Computed values

At the hybrid DFT (HSE06) level, PbSnO3 (R-3, rhombohedral) shows a theoretical band gap of 4.32 eV. Experimentally, PbSnO3 (Fd-3m) has a band gap of 2.8 eV (powder, UV-vis diffuse reflectance).
At the r2SCAN+D3(BJ)+SOC level, TiVTa2C4 (P2/m) shows a theoretical band gap of 0.00 eV.